Calculated properties

crystal & space group & experiment & method & ΔH_f [eV atom⁻¹] \\
\hline
ferroelectric NbLiO3 & R3c & formation enthalpy -1342 kJ/mol, or -2.782 eV/atom (rhombohedral, powder, 298 K, oxide melt solution calorimetry with thermochemical cycle) & GGA-PBEsol & -2.63 \\
monoclinic Pb3BiP3O12 & Cc & - & GGA-PBEsol & -1.96 \\